Crystal, Space group, System, experimental value, Functional, Remark, Result
intermetallic WMo6, "I4/mmm, No. 139", -, -, EAM (force field), -, average volume per atom 15.7 Å3/atom
SrYF5, P4/mmm, on the lattice of SrLaF5, -, DSH, -, computed minimum vertical band gap 11.05 eV
intermetallic Ca8Cu, "Fm-3m, No. 225", -, -, r²SCAN, doubtful, DOS near E_F (about ±0.2 eV) 1.143 states/eV per atom
PtAgRu6, P2/m, on the lattice of CoAgRu6, -, GGA-PBEsol, -, computed band gap 0.00 eV
CsCl-type LuZn, -, -, -, rev-vdW-DF2, -, computed band gap 0.00 eV
intermetallic Co3AgCu4, "P2/m, No. 10", -, -, EAM (force field), -, average volume per atom 12.4 Å3/atom
Ru3Co2Si5 (ruthenium cobalt silicide), "R-3m, No. 166", -, -, PET-OMat-S (machine-learned potential), -, average volume per atom 12.1 Å3/atom
H2KO3PS, "Cm, No. 8", +3% biaxial strain in the (001) plane, -, GW (G₀W₀@PBE), -, computed minimum vertical band gap 7.255 eV
Sn3Br8 (tin bromide), "P21/c, No. 14", -, -, CAM-B3LYP, -, computed band gap 4.38 eV
In3AlSb4, P4/mmm, -, -, HSE, -, computed band gap 0.00 eV
TiV2NiSi2 (titanium vanadium nickel silicide), "R-3m, No. 166", -, -, optB88-vdW, -, DOS near E_F (about ±0.2 eV) 1.030 states/eV per atom
ordered Ta0.5Nb0.5VO3, "R3, No. 146", spins alternating (0001) planes, -, rMS-RPBEl, doubtful: it includes the strain energy of another functional's geometry, total energy referenced to the ferromagnetically initialised calculation 35.56 meV per V atom
CdZn4SeTe4, Imm2, -, -, Stillinger-Weber (force field), -, average volume per atom 28.2 Å3/atom
manganese fluorotitanate (MnTiF6), "Fm-3m, No. 225", -, -, DFT-LDA, -, total magnetic moment per atom 0.62 Bohr magnetons per atom
TiNi2Si6 (titanium nickel silicide), "P-3m1, No. 164", -, -, GGA-PBEsol, -, DOS near E_F (about ±0.2 eV) 0.401 states/eV per atom
intermetallic PtPd2Al, "Fmmm, No. 69", -, -, r2SCAN-L, doubtful: it includes the strain energy of another functional's geometry, E_f -0.63 eV per atom
Na2GaI3 (sodium gallium iodide), "C2/c, No. 15", -, -, SCAN, doubtful: it includes the strain energy of another functional's geometry, configurational energy (Immm ordering taken as zero) -0.433 meV per atom
Co2MgSi, "Fm-3m, No. 225", -, -, DFT-LDA, -, DOS near E_F (about ±0.2 eV) 0.516 states/eV per atom; Fermi velocity averaged over the Fermi surface 2.915 10⁵ m/s
SrBi2S4 (strontium bismuth sulfide), "R-3m, No. 166", -, -, SG4, doubtful: it includes the strain energy of another functional's geometry, E_f -0.81 eV per atom
CsKOsO4 (cesium potassium osmium oxide), "I-4, No. 82", -, -, HSE, -, average volume per atom 26.6 Å3/atom
O9Pb3RuTiZr, "Amm2, No. 38", -, -, HSE, -, computed band gap 0.00 eV
Mg2Pt9Pd, P4/mmm, -, -, PET-OMat-S (machine-learned potential), without LO-TO splitting, maximum zone-center phonon frequency (no LO-TO splitting) 280 cm⁻¹
Cu2CdTiSe4, Fmm2, -, -, r²SCAN, -, a-axis length 8.157 Å; cell length b 8.165 Å; cell length c 11.21 Å; ρ 5.367 g cm⁻³; average nearest-neighbor distance ⟨d_NN⟩ 2.449 Å
Nb3C4 (niobium carbide), "Immm, No. 71", -, -, GGA-PBEsol, -, E_f 0.22 eV per atom
LuCoGaO4 (lutetium cobalt gallium oxide), "Cm, No. 8", at 6 GPa, -, r2SCAN+rVV10, -, maximum atom-resolved spin moment 2.492 μ_B
Sn8SiC7, P3m1, at 2 GPa, -, rev-vdW-DF2, -, average volume per atom 17.2 Å3/atom
TaCuSi (tantalum copper silicide), "P63/mmc, No. 194", on the lattice of HfCuSi, -, HSE12s, -, DOS near E_F (about ±0.2 eV) 0.341 states/eV per atom
BaO6RuSb2Sr2, "P3m1, No. 156", +3% biaxial strain in the (0001) plane, -, r²SCAN, -, average volume per atom 16.7 Å3/atom
AsGa3PSb, "P3m1, No. 156", P3m1 order with 25% unlike pairs, -, r²SCAN, -, ρ 5.064 g cm⁻³; average nearest-neighbor distance ⟨d_NN⟩ 2.440 Å; a-axis length 4.070 Å; cell length c 39.94 Å
InScZnO4 (indium scandium zinc oxide), "R3m, No. 160", +2% biaxial strain in the (0001) plane, -, GGA-PBEsol, doubtful, directionally averaged hole effective mass (harmonic mean) 0.742 m_e
Ba2IrN6 (barium iridium nitride), "Fm-3m, No. 225", -, -, r²SCAN, -, average volume per atom 15.2 Å3/atom
Fe2AlB2, Cmmm, -, "ordered moment = 1.19 μB (powder, for Fe, 2 K, saturation magnetization per Fe atom)", r²SCAN, -, DOS near E_F (about ±0.2 eV) 0.174 states/eV per atom; spin polarization ratio near the Fermi energy 35.03 %; maximum atom-resolved spin moment 1.572 μ_B